Simulation summary

We ran HSE06 on TlNi3O6 in C2/m, monoclinic and found that its calculated electronic band gap is 0.00 eV. We ran LDA on In10AlGaP12 in Cm, monoclinic and found that its calculated electronic band gap is 0.59 eV. When Ca3Zn2Ga in P-3m1, trigonal is calculated with r²SCAN, the calculated electronic band gap is 0.00 eV. We ran r²SCAN on the (100) surface of ZnAlNO in Pca21, orthorhombic (thickness t = 8.2 Å) and found that its calculated electronic band gap is 2.24 eV. We ran DD-r²SCANH on Zn2TaN3 in C2/m, monoclinic and found that its calculated electronic band gap is 2.03 eV. As measured, Zn2TaN3 (alloy, P63mc) has a band gap of 2.4 eV (film, UV-Vis absorption). We ran HSE06 on the (10-10) surface of HfMo2N3 in P6322, hexagonal (thickness t = 4.3 Å) and found that its calculated electronic band gap is 0.00 eV. When Ga3AlP2SbAs in P1, triclinic is calculated with r²SCAN, the calculated electronic band gap is 0.63 eV. We ran PBEsol on the (10-10) surface of Rb2LiCrBr6 in P-3m1 (6.3 Å film) and found that its calculated electronic band gap is 1.50 eV.